Within PET-OMat-S (machine-learned potential), TlGaPAs in P3m1 is found to have a C44 of 23.23 GPa.

MgCo2O4 (magnesium cobaltite) in Pmmn (biaxial ε∥ = -1.2%, (100) plane) was studied in PBE, where its conduction-band effective mass equals 1.08 m0.

rock salt cadmium oxide (P = 3 GPa) was studied in PBEsol, where its atomic volume equals 12.6 Å³/atom. When CdO (Fm-3m) at ambient pressure is measured, the volume is 12.94 Å³/atom (diffraction).

hexagonal diamond silicon was studied in modified Tersoff (force field) (remark: without LO-TO splitting), where its highest phonon wavenumber at q = 0 (without LO–TO splitting) equals 614 cm^-1. Experiment gives it a highest zone-centre phonon of 516 cm⁻¹ (4-layer polytype, powder, Raman at room temperature).

Within optB88-vdW, SnNb3C2Ge2 in P3m1 is found to have a calculated Eg of 0.00 eV.

Within PBE, MgZrTa2O8 in Cm (+3% biaxial strain parallel to (001), zero out-of-plane strain) is found to have an average nearest-neighbour interatomic distance of 1.966 Å, a minimum first-shell distance around Mg of 2.082 Å and a maximum distance from Mg to its first-shell neighbors of 2.224 Å.

Ba2FeNbO6 in Amm2 was studied in CHGNet 0.3.0 (machine-learned potential) (remark: without LO-TO splitting), where its highest phonon wavenumber at q = 0 (without LO–TO splitting) equals 648 cm^-1.

PtSn2 in I4/mmm was studied in rSCAN, where its average DOS within approximately ±0.2 eV of the Fermi level equals 0.495 states/eV per atom and its ⟨vF⟩ equals 9.027 10⁵ m/s.

Ta2CSi in R-3m was studied in PET-OMAD-S (machine-learned potential) (remark: without LO-TO splitting), where its highest phonon wavenumber at q = 0 (without LO–TO splitting) equals 681 cm^-1.

Within PBEsol, Hf4N3 in I4/mmm ([001] axis strained uniaxially by +0.75%) is found to have an average DOS within approximately ±0.2 eV of the Fermi level of 0.421 states/eV per atom, an E_strain of 0.714 meV/atom and a uniaxial normal stress (compression negative) of 2.691 GPa.

TaWMo2Se8 in Pmm2 (+3% biaxial strain in the (010) plane) was studied in PBE+D3(BJ), where its E_strain equals 22.89 meV/atom and its average in-plane normal stress (+ tensile, − compressive) equals 5.853 GPa.

Within r²SCAN+D3(BJ), In4SeS3 in P1 (+1.5% biaxial strain parallel to (001), zero out-of-plane strain) is found to have an orientationally averaged effective hole mass (harmonic average) of 0.414 m0, an E_strain of 2.623 meV/atom and an average in-plane normal stress (+ tensile, − compressive) of 1.166 GPa.